Computed values

- reidite (ZrSiO4) (I41/a), +0.5% biaxial strain in the (001) plane: SevenNet-0+D3(BJ) (machine-learned potential) energy relative to the unstrained cell 0.660 meV/atom, mean in-plane stress, positive in tension 2.112 GPa
- O8 Ti3 Zr1 (C2/m, monoclinic), under an applied pressure of 3 GPa: GFN1-xTB (tight binding) volume 9.6 Å³/atom
- O6 Ti1 V3 (R3m, rhombohedral): PBE magnetic moment 0.08 μB/atom
- Ca2ZrTiO6 (Amm2): WC (remark: doubtful: it relaxed to a cell whose proportions differ from the given one's by over 8%) volume 12.9 Å³/atom
- Pb2 S1 Se5 Sn6 Te2 (Pm, monoclinic): PET-OMat-S (machine-learned potential) volume 30.0 Å³/atom
- Nb1 Si4 Ti1 (Amm2, orthorhombic): MS2 density of states within about 0.2 eV of the Fermi level 0.394 states/eV per atom
- Al2 Ge1 Hf1 O6 (P4/mmm, tetragonal): PBE hole mass (harmonic mean over directions) 2.215 m_e, shear modulus (Hill average) 117.7 GPa, Young's modulus (Hill average) 295.3 GPa, elastic constant C11 366.8 GPa, elastic constant C12 128.7 GPa
- ferroelectric orthorhombic hafnium oxide, (001) in-plane biaxial strain of +2%: PBE volume 11.6 Å³/atom [experiment: unstrained HfO2 (P21/c): volume 11.53 Å³/atom (diffraction)]
- Al1 In2 N6 Sc3 (Cm, monoclinic): SevenNet-l3i5+D3(BJ) (machine-learned potential) volume 11.4 Å³/atom
- weberite-type Gd3NbO7 (C2221, orthorhombic): PBE+U formation energy -3.68 eV/atom
- Cr1 O6 S1 (P4mm, tetragonal): PBEsol volume 12.3 Å³/atom
- P1 Sn1 Te2 Ti1, two-dimensional crystal: rev-vdW-DF2 density of states within about 0.2 eV of the Fermi level 0.479 states/eV per atom
- orthorhombic germanium telluride: LDA calculated band gap 0.45 eV [experiment: GeTe (R3m): optical gap 0.8 eV (crystalline, approximate absorption edge, probably Burstein-shifted above the true gap)]
- Hf3 Se8 Zr1 (C2/m, monoclinic), (100) in-plane biaxial strain of -1%: r2SCAN+rVV10 (remark: doubtful) electron effective mass 0.44 m_e
- Al2 As1 In2 Sb3 (Pmm2, orthorhombic), (100) in-plane biaxial strain of +0.8%: PBE (remark: doubtful: the gap is so narrow that the bands may be inverted) electron effective mass 0.03 m_e
- S4 Sn1 Ta1 (P-3m1, trigonal): r2SCAN density of states within about 0.2 eV of the Fermi level 0.307 states/eV per atom
- 2H-CuGaO2 (P63/mmc): vdW-DF2 elastic constant C33 362.0 GPa, elastic constant C44 24.01 GPa, Poisson's ratio (Hill average) 0.324, longitudinal speed of sound in a polycrystal 5.716 km/s, transverse speed of sound in a polycrystal 2.917 km/s, elastic Debye temperature 420.4 K
- Ca1 O8 W2 Zn1 (P2, monoclinic): LDA hole mass (harmonic mean over directions) 2.518 m_e
- Fe2 S4 Zn1 (Fd-3m, cubic): PBEsol magnetic moment 0.29 μB/atom
- Mo1 N2 Ru1 (P63/mmc, hexagonal): PBEsol volume 9.7 Å³/atom
- Ba3 In2 O3 Se3 (Imm2, orthorhombic): r2SCAN density 5.490 g/cm³, mean distance to the nearest neighbour 2.459 Å, lattice constant a 4.251 Å, lattice constant b 5.064 Å, lattice constant c 26.04 Å, mean distance from the Se site to its first shell of neighbours 2.679 Å
- GaS (gallium(II) sulfide) (P63/mmc, hexagonal), atoms initially in the NiAs-type arrangement: PBE+D3(BJ) volume 17.8 Å³/atom
- Ge1 O6 Sn1 Zn2 (R3, rhombohedral): SevenNet-l3i5+D3(BJ) (machine-learned potential) formation energy -1.58 eV/atom
- TiVGeSi3 (C2), -0.8% uniaxial strain along [001]: PBE lattice constant a 4.755 Å, lattice constant b 8.247 Å, lattice constant c 4.841 Å, density 5.103 g/cm³, mean distance to the nearest neighbour 2.516 Å, shortest distance from Ti to its first shell of neighbours 2.529 Å